MgSi₂O₅ [Pbam] / DFT-r2SCAN / calculated least direct gap 5.90 eV
Ca2Al3O6F [P-1] / DFT-HSE06 / calculated least direct gap 6.37 eV
Rb₂OsO₅ [I4mm] / DFT-r2SCAN / calculated least direct gap 1.76 eV / calculated band gap with spin-orbit coupling 1.68 eV
TlV5Se8 [Cm] / DFT-HSE06 / calculated least direct gap 0.90 eV / calculated band gap with spin-orbit coupling 0.82 eV
orthorhombic DyAlO₃ / DFT-HSE06 (remark: 4f levels left out) / calculated least direct gap 7.46 eV
ZnAlAsSe [Pmm2] / DFT-HSE06 / calculated least direct gap 1.91 eV
LaCrSe3 [Pnma] / DFT-HSE06 / calculated least direct gap 0.60 eV
Hg₃GeI₂ [Cmce] / DFT-HSE06 / calculated least direct gap 1.69 eV / calculated band gap with spin-orbit coupling 1.52 eV
BaZn₂(PO₄)₂ [P2₁/c] / DFT-HSE06 / calculated least direct gap 6.12 eV / calculated band gap with spin-orbit coupling 6.12 eV
Zn4CoO5 [P3m1] / r²SCAN+U / calculated least direct gap 1.07 eV [experiment: Zn0.8Co0.2O (alloy, wurtzite, P63mc): band gap = 3.17 eV (nanostructure, UV-Vis absorption)]
AgIn₂AsS₂ [Cm] / DFT-HSE06 / calculated least direct gap 0.87 eV
BeCdSi2Sb4 [I-4] / DFT-HSE06 / calculated least direct gap 1.22 eV
InSe [I4/mmm] / DFT-HSE06 / calculated least direct gap 1.40 eV [experiment: InSe (rhombohedral, R3m): smallest direct gap = 1.35 eV]
In₃AlP₄ [I4̄2m] / DFT-HSE06 / calculated least direct gap 2.05 eV / calculated band gap with spin-orbit coupling 2.01 eV [experiment: In3AlP4 (alloy, P63mc): band gap = 2.05 eV (nanostructure, 300 K, cathodoluminescence)]
Ca₃PN [Pm3̄m] / DFT-HSE06 / calculated least direct gap 1.61 eV
CeV₂O₅ [Cmcm] / DFT-HSE06 / calculated least direct gap 1.26 eV
Li₂ZrCl₆ [P3̄1m] / DFT-HSE06 / calculated least direct gap 4.74 eV
LuGaO₃ [P6₃cm] / DFT-HSE06 / calculated least direct gap 4.69 eV
scheelite-type CaSeO₄ / HSE06+D3 / calculated least direct gap 6.08 eV / density 4.19 g/cm³ / energy above competing phases -113 meV/atom [experiment: density = 3.93 g/cm³ (tetragonal)]
RhSbSe [P2₁3] / DFT-HSE06 / calculated least direct gap 1.55 eV
ZnGeAsP [I212121] / DFT-HSE06 / calculated least direct gap 1.68 eV
Ca₃Al₃TaSi₂O₁₄ [P321] / DFT-HSE06 / calculated least direct gap 6.55 eV / calculated band gap with spin-orbit coupling 6.42 eV / density 4.01 g/cm³ / energy above competing phases 1 meV/atom [experiment: density = 4.04 g/cm³ (langasite type, single crystal, 298 K)]
YTiSbO6 [P312] / r²SCANh / calculated least direct gap 4.55 eV / density 5.28 g/cm³ / energy above competing phases 20 meV/atom
La3O3Se [R-3] / DFT-HSE06 / calculated least direct gap 0.95 eV / calculated band gap with spin-orbit coupling 0.71 eV